| compound | symmetry | case | theory | remark | result | lab value |
|---|---|---|---|---|---|---|
| HfTaCr2C4 | R-3m | - | AM05 | - | electronic density of states near the Fermi level (within about 0.2 eV) 0.728 states/eV per atom; spin polarization near the Fermi level 43.59 %; largest single-site spin moment (m_max) 1.369 μ_B | - |
| cubic ScPtCuGa | F-43m, cubic | - | GGA-PBEsol | - | cell volume per atom 15.1 A^3/atom | - |
| trigonal VTa2TiN4 | P3m1, trigonal | lattice fixed to that of VRu2TiN4 | GGA-PBEsol | - | electronic density of states near the Fermi level (within about 0.2 eV) 0.417 states/eV per atom | - |
| tetragonal WAl2OF5 | I4mm, tetragonal | lattice fixed to that of WTl2OF5 | r²SCAN | doubtful: the average over energy may be far from the value at the Fermi level itself, and can even change the other way | electronic density of states near the Fermi level (within about 0.2 eV) 0.611 states/eV per atom | - |
| cubic YReNi4 | F-43m, cubic | - | GGA-PBEsol | - | formation energy 0.01 eV/atom | - |
| monoclinic Ag2CO3 (disilver carbonate) | P2_1/m, monoclinic | +2% [001] uniaxial strain | HSE | - | distance from silver to the furthest atom in its first coordination sphere 2.468 Å | - |
| D022 NbAl3 | I4/mmm | +1% biaxial strain in the (110) plane | v2-sregTM | - | calculated electronic band gap 0.00 eV | unstrained NbAl3 (tI8 (Al3Ti type), I4/mmm): band gap 0 eV (a metal, no gap) |
| tetragonal Cu3SbTe4 | I-42m, tetragonal | +1% isotropic strain within the (001) plane | r²SCAN | - | ε⊥ (normal to the (001) plane) -1.232 % | - |
| hexagonal YSnGe | P6_3/mmc, hexagonal | - | PET-OMAD-S (machine-learned potential) | - | cell volume per atom 24.0 A^3/atom | - |
| hexagonal ordered Hf0.5Zr0.5 | P-6m2, hexagonal | +2% isotropic strain within the (0001) plane | rSCAN | - | cell volume per atom 23.4 A^3/atom | - |
| tetragonal FeNi2Ga | P4/mmm, tetragonal | pressure: 2.5 GPa | GGA-PBEsol | - | cell volume per atom 11.1 A^3/atom | - |
| triclinic NiCO5 | P1, triclinic | AFM ↑↓↑↓ | LDA | - | largest single-site spin moment (m_max) 0.818 μ_B; magnetic energy difference E − E(FM start) -0.422 meV per Ni atom | - |
| rhombohedral Mg2CdZn4O7 | R3m, rhombohedral | -4.5% [0001] uniaxial strain | r²SCAN | - | cell volume per atom 12.2 A^3/atom | - |
| trigonal ordered TaSb0.5As0.25P0.25 | P-3m1, trigonal | - | WC | - | electronic density of states near the Fermi level (within about 0.2 eV) 0.558 states/eV per atom | - |
| orthorhombic Ti4N3O | Cmmm, orthorhombic | lattice fixed to that of Ti4C3O | MGGAC | - | electronic density of states near the Fermi level (within about 0.2 eV) 0.397 states/eV per atom | - |
| rhombohedral Mg3Pb4S3Se4 | R3m, rhombohedral | - | GGA-PBEsol | doubtful: the gap is so narrow that the bands may be inverted | hole conductivity effective mass (directional harmonic mean) 0.234 m₀ | - |
| tetragonal Ba2MnTeO6 | P4/mmm, tetragonal | - | GGA-PBEsol | - | cell volume per atom 13.5 A^3/atom | Ba2MnTeO6 (Fm-3m): volume 13.91 Å³/atom (diffraction) |
| CaMn2N3 | Cmcm | - | PET-OMat-S (machine-learned potential) | - | cell volume per atom 12.9 A^3/atom | - |
| trigonal Sn2PtS6 | P-3m1, trigonal | - | rev-vdW-DF2 | - | hole conductivity effective mass (directional harmonic mean) 1.925 m₀ | - |
| orthorhombic Cr2OTeBr2 | Pmmn, orthorhombic | pressure: 1 GPa | rVV10 | - | electronic density of states near the Fermi level (within about 0.4 eV) 0.532 states/eV per atom; spin polarization near the Fermi level 85.02 %; largest single-site spin moment (m_max) 3.091 μ_B | - |
| hexagonal ZrWN2 | P-6, hexagonal | - | rev-vdW-DF2 | - | formation energy -1.17 eV/atom | - |
| tetragonal Cu8Sn | I4/mmm, tetragonal | - | optB88-vdW | - | calculated electronic band gap 0.00 eV | - |
| tetragonal Ti2Zr2O | P4/mmm, tetragonal | lattice fixed to that of Hf2Zr2O | BEEF-vdW | - | electronic density of states near the Fermi level (within about 0.2 eV) 1.023 states/eV per atom; modulus of rigidity (Hill average) 51.01 GPa; E_Hill 127.5 GPa; elastic constant C11 162.0 GPa; elastic constant C12 64.79 GPa; elastic constant C13 61.64 GPa | - |
| CsSbTe2 | R3m | +2.4% shear strain between [0001] and [11-20] | r²SCAN | - | CBM effective mass 0.16 m₀ | - |
| rhombohedral Y4Au2ZnGa | R-3m, rhombohedral | - | r²SCAN | - | bulk modulus 79 GPa | - |
| orthorhombic ordered PbSnS1.5Te0.5 | Pmm2, orthorhombic | -2.4% [100] uniaxial strain | r²SCAN | - | distance from tin to the furthest atom in its first coordination sphere 3.318 Å; avg. transverse strain εT 0.865 % | - |
| rhombohedral CdGaPTe | R3m, rhombohedral | - | r²SCAN | - | ρ 5.283 g/cc; mean nearest-neighbour distance 2.530 Å; unit-cell edge length a 4.134 Å; lattice parameter c 21.70 Å; average distance from the P site to its 4 nearest neighbors 2.485 Å | - |
| MgCd2Zn3S6 | P3m1 | P3m1 order with 7% unlike pairs | HSE | - | total energy with respect to the P3m1 configuration with 14% unlike-atom pairs -0.626 meV atom⁻¹ | - |
| rhombohedral SbNiF6 | R-3, rhombohedral | pressure: 4.5 GPa | GGA-PBEsol | - | electronic density of states near the Fermi level (within about 0.2 eV) 0.317 states/eV per atom; spin polarization near the Fermi level -69.57 %; largest single-site spin moment (m_max) 1.496 μ_B | - |
| Sr2MgNbO6 | C2/m | +3% biaxial strain in the (001) plane | r²SCAN | - | electronic density of states near the Fermi level (within about 0.2 eV) 0.638 states/eV per atom; strain energy Es 16.93 meV atom⁻¹; mean in-plane stress σ∥ (positive = tensile) 7.065 GPa | - |
| tetragonal VPd7 | I4/mmm, tetragonal | +1% isotropic strain within the (110) plane | GFN1-xTB (tight binding) | - | strain energy Es 1.927 meV atom⁻¹; mean in-plane stress σ∥ (positive = tensile) 1.796 GPa | - |
| orthorhombic PtFeCo6 | Cmmm, orthorhombic | - | HSE | - | electronic density of states near the Fermi level (within about 0.2 eV) 0.272 states/eV per atom; spin polarization near the Fermi level -28.81 %; largest single-site spin moment (m_max) 3.378 μ_B | - |